Task: estimate the hybrid DFT (HSE06) result for HfIr3 (space group Pm-3m) (+2.25% shear strain between [001] and [110]).
Answer: lowest q = 0 optical phonon frequency ν_opt (minus sign if imaginary) 135.3 1/cm

Q: What does DFT (PBEsol) give for Ba2GaSi5In2 (space group Amm2)?
A: The mean Si–neighbor distance (4 nearest neighbors) is 2.623 Å.

Q: What does hybrid DFT (HSE06) give for CaRbSbI6 (space group P312) (+0.75% equibiaxial strain in (0001))?
A: The atomic volume is 49.9 Å³ per atom.

Task: estimate the DFT (PBEsol) result for ordered Sc3Hf0.5Zr0.5Cu2 (space group I4/mmm).
Answer: bulk modulus B 89 GPa

Q: What does DFT (PBEsol) give for MgLiP (space group R-3m)?
A: The atomic volume is 17.9 Å³ per atom.

Q: What does HLE17 give for In2Ga2PAs3 (space group R3m) (at 2 GPa) (remark: doubtful: the gap is so narrow that the bands may be crossed or inverted)?
A: The theoretical min. direct gap is 0.131 eV.

Q: What does rVV10 give for Zr3SeTe5 (space group P3m1) (+1.6% equibiaxial strain in (0001)) (remark: without LO-TO splitting)?
A: The highest optical phonon frequency at Γ is 209 1/cm.

When MnS (F-43m) is measured, the volume is 21.95 Å³/atom (diffraction).
Q: What does DFT (r2SCAN) give for MnS (space group Cmc21)?
A: The atomic volume is 21.4 Å³ per atom.

Task: estimate the DFT (r2SCAN) result for CdO (space group R3m) (+2% uniaxial strain along [0001], other dimensions held).
Answer: average nearest-neighbor distance 2.208 Å, minimum distance from Cd to its nearest neighbors 2.207 Å and longest Cd–neighbour distance in the first coordination sphere 2.223 Å

Q: What does M06-SX give for Al2PSbO8 (space group Cmmm)?
A: The theoretical min. direct gap is 4.724 eV.

Q: What does r2SCAN+rVV10 give for Ni2LaMgAs2 (space group P-3m1)?
A: The electronic density of states near the Fermi level (within about 0.2 eV) is 0.484 states/eV per atom.

Q: What does r2SCAN+SOC give for Ti2HfRh3 (space group P4/mmm) (on the lattice of Ti2NbRh3)?
A: The electronic density of states near the Fermi level (within about 0.2 eV) is 0.879 states/eV per atom.

Task: estimate the DFT (r2SCAN) result for Al2GaPt (space group Cmcm).
Answer: atomic volume 16.5 Å³ per atom

Task: estimate the vdW-DF-cx result for TaNi2As2 (space group P-3m1).
Answer: ΔEf -0.19 eV/atom

Task: estimate the DFT (PBEsol) result for ZnMgSiS4 (space group Imma).
Answer: electron effective mass m* 0.18 m₀

Task: estimate the DFT (PBEsol) result for Ni3Nb (space group Pm-3n).
Answer: electronic density of states near the Fermi level (within about 0.2 eV) 0.932 states/eV per atom